Calculated properties

We ran r²SCAN on ordered Ba$_{0.5}$Sr$_{0.5}$HfO$_3$ [Amm2] (remark: doubtful) and found that its hole mass (harmonic mean over directions) is 1.301 m_e. We ran r2SCAN+SOC on Au$_{2}$In$_{3}$Sn [R3m] and found that its density of states within about 0.4 eV of the Fermi level is 0.314 states/eV per atom. When Cu$_{3}$AuBr$_{4}$ [I4/mmm] is calculated with PET-OMAD-S (machine-learned potential), the formation energy is -0.06 eV/atom. When ZrFeSi$_{2}$ [Immm] is calculated with GGA-PBE, the lattice constant a is 5.169 Å, the lattice constant b is 7.744 Å and the lattice constant c is 17.12 Å. When Mg$_{2}$TiGeO$_{6}$ [R3] (under uniaxial strain of +1.6% in the [0001] direction) is calculated with SCAN, the hole mass (harmonic mean over directions) is 1.475 m_e. When Nb$_{2}$PtCu [P4/mmm] is calculated with GGA-PBE (remark: without LO-TO splitting), the highest zone-center phonon frequency is 211 cm-1. We ran GGA-PBE on a two-dimensional (2D) nanosheet of Nb$_{2}$Mo$_{2}$S$_{5}$Se$_{3}$ (strained +3% along both in-plane axes) and found that its work function is 5.84 eV. When rock-salt PbTe is calculated with GGA-PBE, the shear modulus (Hill average) is 24.05 GPa, the Young's modulus (Hill average) is 59.75 GPa, the elastic constant C11 is 104.5 GPa, the elastic constant C12 is 5.65 GPa and the elastic constant C44 is 14.17 GPa. As measured, PbTe (Fm-3m) has a shear modulus of 21.1 GPa (300 K, ultrasonic pulse-echo), a Young's modulus of 56 GPa (cubic, polycrystal, 293 K, isotropic average from single-crystal data), a C11 of 107.95 GPa (single crystal, 303.2 K), a C12 of 7.64 GPa (altaite, 298 K) and a C44 of 14.89 GPa (10 K, measured by Houston et al.).